We ran r2SCAN+U on monoclinic SrFe2Sb2O8 (P2_1/c) and found that its calculated minimum direct energy gap is 1.05 eV. When antiperovskite Sc3SnC is calculated with GGA-PBEsol, the calculated density is 4.90 g/cc, the decomposition energy (negative if stable) is -134 meV/atom and the DOS at EF is 0.51 per eV per atom. We ran r2SCAN+rVV10 on trigonal Mg2ZnAs2 (P3m1) and found that its shear modulus G is 32 GPa and its tensile modulus is 83 GPa. We ran HSE on KTP-type KSnO(AsO4) and found that its enthalpy of formation is -1.65 eV/atom. We ran r2SCAN+rVV10 on hexagonal CaCoOSe (P6_3mc) and found that its bulk elastic modulus is 73 GPa. When the (011) surface of TiV2WSb4O20 (P2) is calculated with r2SCAN+rVV10 (remark: perhaps lowered by a distortion), the E_surf is 0.76 J/m^2. We ran the study of doping limits (r2SCAN+rVV10, against HSE06's band edges) on Mg2In2Te5 (P-3m1) and found that its n-type doping limit below the CBM is 0.23 eV and its VBM-referenced Fermi energy at the hole-doping limit is 0.45 eV. When orthorhombic BaCa2Zn2 (Cmmm) is calculated with r²SCAN, the volume per atom is 33.5 A^3/atom. When a neutral vacancy on the oxygen sublattice in tetragonal Sr3Ga2O6 (I4/mmm) is calculated with r²SCAN, the change in total cell magnetization due to one vacancy is 0.00 Bohr magnetons. When rhombohedral Cs2K7(11-29) (R-3m) is calculated with r²SCAN, the E_surf is 0.10 J/m^2. When wolframite-type ZnMoO4 is calculated with r2SCAN+rVV10, the volume per atom is 10.8 A^3/atom. In experiments on ZnMoO4 (P-1), the volume is 14.27 Å³/atom (diffraction). We ran HSE06 with spin-orbit coupling where it matters, over all directions on orthorhombic Ba2Si5N8 (Pmn2_1) and found that its average electron effective mass is 1.31 m0.